Crystal & Symmetry & Case & Theory & Remark & Result & expt. \\
\hline
tetragonal lead(II) oxide & - & Nb atom occupying a Pb lattice site (Nb$_{Pb}$), 1 in 16 & r²SCAN+rVV10 & - & theoretical max. energy gap near E$_F$ 1.297 eV; theoretical HOMO-LUMO gap 0.000 eV & undoped PbO (tetragonal alpha-PbO, P4/nmm): band gap 1.9 eV (optical measurement) \\
triclinic MnI$_4$ & P$\bar{1}$ & Fe atom occupying a Mn lattice site (Fe$_{Mn}$), 1 in 6 & HSE06 hybrid DFT & doubtful & theoretical HOMO-LUMO gap 0.110 eV & - \\
orthorhombic Rh$_5$In$_6$ & Immm & - & HSE06 hybrid DFT & - & D(E) averaged from about 0.4 eV below to about 0.4 eV above E$_F$ 0.312 states/eV per atom & - \\
tetragonal YScIn$_6$ & P4/mmm & Pb atom occupying an In lattice site (Pb$_{In}$) (next to 8 In and 4 Y), 1 in 24 & r²SCAN+rVV10 & - & D(E) averaged from about 0.4 eV below to about 0.4 eV above E$_F$ 0.398 states/eV per atom & - \\
Sr4Al6O12S & I-43m & Sn substituting for Al, 1 in 12 & r2SCAN meta-GGA & - & substitution energy 6.5 eV & - \\
Rh3PtAl4 & P4/mmm & (110) surface, 8.3 Å film & DFT (PBEsol) & - & E$_{surf}$ 1.9 J m⁻² & - \\
phi-AgIn2 & I4/mcm & - & r²SCAN+rVV10 & doubtful: the k-mesh, or the interpolation on it, may be too coarse & D(E) averaged from about 0.4 eV below to about 0.4 eV above E$_F$ 0.338 states/eV per atom & - \\
tetragonal Ba$_2$CuO$_4$ & I4/mmm & neutral H interstitial defect (H$_{i}$), 35-atom cell, from the pure elements & HSE06 hybrid DFT & doubtful: it includes the strain energy of another functional's geometry & ΔE$_f$ -1.8 eV & - \\
trigonal AuAg & P$\bar{3}$m1 & neutral He interstitial defect (He$_{i}$), 36-atom cell, Au-rich & PET-MAD-S 1.6 (machine-learned potential) & - & ΔE$_f$ 2.9 eV & - \\
Ca3ZnAl3Ge2 & P-62m & (10-10) surface, 6.0 Å film & HISS & doubtful: it includes the strain energy of another functional's geometry & E$_{surf}$ 1.1 J m⁻² & - \\
tetragonal YLu$_5$Ru$_4$Ni$_2$ & I4/mmm & - & DFT (PBEsol) & - & v$_L$ (polycrystal) 4.164 km s⁻¹; shear sound speed (polycrystalline) 2.215 km s⁻¹; Debye temperature (elastic) 282.6 K & - \\
W3MoSSe7 & Pm & neutral Se vacancy (site 2 of 7), 24-atom cell, from the pure elements & HSE06 hybrid DFT & doubtful: it includes the strain energy of another functional's geometry & ΔE$_f$ 3.3 eV & - \\